Simulation summary

With HISS, we obtain for the (10-10) surface of La3NiSn (P63/mmc) (19.2 Å film) (remark: doubtful: it includes the strain energy of another functional's geometry) a surface energy per unit area of 0.6 J/m2.
With r2SCAN, we obtain for Mo on the Nb site in As<sub>2</sub>Nb (C2/m) (1 out of 16) an a of 9.350 angstrom, a lattice constant b of 3.422 angstrom, a c lattice constant of 7.822 angstrom, an average bond length at the dopant site (11 nearest neighbors) of 2.838 angstrom and a change in cell volume per atom of -0.403 %.
With r²SCAN+SOC, we obtain for the (100) surface of Hf2MoZn2 (Cmmm) (5.4 Å film) (remark: doubtful: it includes the strain energy of another functional's geometry) a surface energy per unit area of 1.9 J/m2.
Calculations on Fe5Pt4Pd (P4/mmm) with EAM (force field) yield a V/N of 13 Å3/atom.
Calculations on CaCu<sub>2</sub>Ge<sub>2</sub>Sc (P-3m1) with SevenNet-0 (machine-learned potential) yield a ΔE<sub>f</sub> of -0.6 eV per atom.
With r²SCAN+rVV10, we obtain for the neutral In vacancy (site 3 of 5) in GaIn<sub>5</sub>S<sub>2</sub>Se<sub>4</sub> (P3m1) (36 atoms per supercell, pure elements as reference) a defect formation energy of 2.8 eV.
Calculations on a 2D sheet of PuBr3-type Br<sub>3</sub>Nd (1-layer slab) with HSE06+D3(BJ) (remark: doubtful) yield an electron band mass of 5.84 mₑ.
Calculations on Cd<sub>3</sub>Ni (111) (Pm-3m) (9.5 Å thick film) with r2SCAN yield a surface energy per unit area of 0.6 J/m2.
Calculations on CaO<sub>6</sub>Ta<sub>2</sub> (010) (C2/m) (7.6 Å thick film) with HSE06 yield a surface energy per unit area of 1.0 J/m2.
With LAK, we obtain for a neutral H interstitial in orthorhombic Sr2Si (Pnma) (24-atom cell) a calculated widest gap in the density of states around E<sub>F</sub> of 0.942 eV and a calculated E<sub>LUMO</sub> − E<sub>HOMO</sub> of 0.000 eV.
Calculations on HgAlBSnO6 (R3) with HSEsol yield a harmonic mean of the directional hole effective masses of 1.707 mₑ.
Calculations on GaMn<sub>2</sub>V (110) (Fm-3m) (4.1 Å thick film) with r2SCAN (remark: doubtful) yield a net spin moment of 1.2 μ_B/atom.
Calculations on SnPt2STe4Se (Cm, monoclinic) with rVV10 yield a ΔE<sub>f</sub> of -0.3 eV per atom.
With LMBJ, we obtain for the neutral Cs vacancy in AuCsSe<sub>2</sub>Zn (C2/m) (30-atom supercell) (remark: doubtful) a cell spin magnetic moment of 0.333 μB and a maximum site-projected spin moment of 0.040 μB.
Calculations on P on the S site in HKS (Cmcm) (1 out of 8) with HSE06 yield a calculated widest gap in the density of states around E<sub>F</sub> of 1.685 eV, a calculated E<sub>LUMO</sub> − E<sub>HOMO</sub> of 1.583 eV, a cell spin magnetic moment of 1 μB and a maximum site-projected spin moment of 0.357 μB.
Calculations on a neutral Zr-on-Nb antisite in Zr3NbAl2C2 (P3m1) (32-atom cell) with r2SCAN yield an electronic DOS in a window of about ±0.4 eV centered on the Fermi energy of 0.356 states/eV per atom.
Calculations on neutral Mg on the La site in La<sub>3</sub>MgO (Pm-3m) (40 atoms per supercell, pure elements as reference) with vdW-DF2 (remark: doubtful: it includes the strain energy of another functional's geometry) yield a defect formation energy of 0.5 eV.
With HISS, we obtain for a 2D sheet of BiBrS (P2<sub>1</sub>/m) (5 ML) a calculated energy band gap of 2.4 eV. Experimentally, bulk BiBrS (SbSI type, Pnma) has a band gap of 1.88 eV.
With HSE06, we obtain for orthorhombic Co<sub>2</sub>Si (110) (5.8 Å thick film) a net spin moment of 1.0 μ_B/atom.
Calculations on the neutral Cu vacancy in Cu<sub>2</sub>GeMgSe<sub>4</sub> (I-42m) (32-atom supercell) with r2SCAN yield a calculated widest gap in the density of states around E<sub>F</sub> of 0.737 eV and a calculated E<sub>LUMO</sub> − E<sub>HOMO</sub> of 0.000 eV.
With r²SCAN+D3(BJ)-ATM, we obtain for Cu<sub>4</sub>Pt<sub>5</sub> (110) (I4/mmm) (11.4 Å thick film) a surface energy per unit area of 2.1 J/m2.
With r²SCAN+D3(BJ)-ATM, we obtain for TiV<sub>5</sub> (100) (Cmmm) (8.6 Å thick film) an electronic DOS in a window of about ±0.2 eV centered on the Fermi energy of 1.517 states/eV per atom.
With PBEsol, we obtain for Fe on the Co site (site 2 of 2) in Al<sub>6</sub>Co<sub>2</sub>Ni<sub>3</sub>Rh (Amm2) (1 out of 4) a substitution energy E<sub>sub</sub> of 0.3 eV.
Calculations on H<sub>3</sub>I<sub>6</sub>ScY<sub>2</sub> (Cm) with HSE06+D3(BJ) yield a harmonic mean of the directional hole effective masses of 1.155 mₑ, a Voigt–Reuss–Hill shear modulus of 21.63 GPa, a VRH-averaged elastic modulus E of 53.23 GPa, a highest Γ-point phonon frequency of the simulation cell of 1050 cm⁻¹, a ScHI<sub>2</sub>–YHI<sub>2</sub> mixing energy (R3m endmembers as reference) of 7.226 meV atom⁻¹ and a VRH Poisson's ratio of 0.230.
Calculations on Co<sub>2</sub>PtW (P4/mmm) with r2SCAN yield a V/N of 13 Å3/atom.
Calculations on Fe<sub>4</sub>Ge<sub>2</sub>Zr (P4<sub>2</sub>/mnm) with rVV10 (remark: doubtful: it includes the strain energy of another functional's geometry) yield a ΔE<sub>f</sub> of -0.2 eV per atom.
With PBEsol, we obtain for Cr<sub>2</sub>O<sub>8</sub>Rb<sub>2</sub>Sr (R-3m) a calculated energy band gap of 2.9 eV.
Calculations on a 2D sheet of BrHHfSe (R3m) (2 ML) with rev-vdW-DF2 yield a calculated energy band gap of 1.0 eV.
Calculations on rhombohedral Al<sub>4</sub>C<sub>3</sub> with r²SCANh yield a calculated widest gap in the density of states around E<sub>F</sub> of 2.259 eV and a calculated E<sub>LUMO</sub> − E<sub>HOMO</sub> of 2.259 eV. Experiment gives it a band gap of 2.3 eV (single crystal, optical absorption).
Calculations on La on the vanadium site in scheelite-type O<sub>4</sub>ScV (I4<sub>1</sub>/a) (1 out of 8) with TASK yield a cell spin magnetic moment of 2 μB and a maximum site-projected spin moment of 0.283 μB.
With r2SCAN, we obtain for Ni on the Zn site in spinel Ga<sub>2</sub>O<sub>4</sub>Zn (Fd-3m) (1 out of 4) an a of 8.326 angstrom, an average bond length at the dopant site (4 nearest neighbors) of 1.963 angstrom and a change in cell volume per atom of -0.086 %.
Calculations on B<sub>3</sub>Ir (11-20) (P-6m2) (5.8 Å thick film) with LDA (remark: doubtful: it includes the strain energy of another functional's geometry) yield a surface energy per unit area of 2.3 J/m2.